Computed values

[mTASK] tetragonal magnesium aluminum niobium oxide (Mg2AlNbO6) in #87: calculated smallest direct gap = 4.725 eV
[SG4] tetragonal Ti-Pt-Au-Cu compound TiPtAuCu in #119: volume = 14.5 Å³/atom
[GGA-PBEsol] rhombohedral BaTiO3, P = 5 GPa: bulk modulus = 163 GPa; vs observed: BaTiO3 (rhombohedral perovskite, R3m): bulk modulus 124 GPa (175 K, high-pressure neutron powder diffraction)
[r²SCAN] α-AlAsO4, +0.75% (0001) biaxial strain: energy relative to the unstrained cell = 0.324 meV/atom, mean in-plane stress, positive in tension = 0.497 GPa
[HISS] orthorhombic HgZn2SeTe2 in #44, under uniaxial strain of +1% in the [010] direction (remark: without LO-TO splitting): top optical phonon = 200 cm-1
[HSE] Ir4Bi3SbP4 in P1: hole mass (harmonic mean over directions) = 0.363 m_e, energy of mixing from IrSbP and IrBiP in the P21/c structure = 6.249 meV/atom
[GGA-PBEsol] cubic gold indium antimonide (Au4In7Sb) in #215 (remark: without LO-TO splitting): top optical phonon = 147 cm-1
[GGA-PBEsol] tetragonal Al-Sc-Zr compound Al2Sc2Zr in #139: resistivity times mean free path, ρλ (in the basal plane) = 8.166 10⁻¹⁶ Ω m², resistivity times mean free path, ρλ (along c) = 18.62 10⁻¹⁶ Ω m², Poisson's ratio (Hill average) = 0.290, longitudinal speed of sound in a polycrystal = 5.731 km/s, transverse speed of sound in a polycrystal = 3.114 km/s, elastic Debye temperature = 381.2 K
[r²SCAN] orthorhombic magnesium zirconium titanium oxide (MgZrTiO5) in #36, P = 2 GPa: static permittivity = 19.4
[optPBE-vdW] orthorhombic Pb3SnS2Se2 in #65: volume = 28.5 Å³/atom
[GGA-PBEsol] rhombohedral BePb4SSe4 in #160: mean electron mass = 0.57 m_e
[GGA-PBEsol] NaMnSe2 in I-4m2: longitudinal speed of sound in a polycrystal = 3.362 km/s, transverse speed of sound in a polycrystal = 1.424 km/s, elastic Debye temperature = 169.5 K